{"compound": "KMgSb", "space_group": "P63/mmc", "experiment": "KMgSb (P4/nmm): volume 31.65 Å³/atom (diffraction)", "method": "PET-OMat-S (machine-learned potential)", "volume [A^3/atom]": 35.8}
{"compound": "VW3CN3", "space_group": "P-6m2", "method": "GGA-PBEsol", "elastic constant C33 [GPa]": 911.9, "elastic constant C44 [GPa]": 220.4, "ν (Hill average)": 0.232, "longitudinal sound velocity v_l (polycrystalline) [km s⁻¹]": 7.240, "v_t (polycrystal) [km s⁻¹]": 4.278, "Debye temperature (elastic) [K]": 661.3}
{"compound": "zirconium oxide (Zr3O4)", "space_group": "I4/mmm", "method": "HSE", "volume [A^3/atom]": 12.2}
{"compound": "InGaBSb3", "space_group": "Cc", "method": "r²SCAN", "B-site bond length averaged over the 4 nearest neighbours [Å]": 2.326}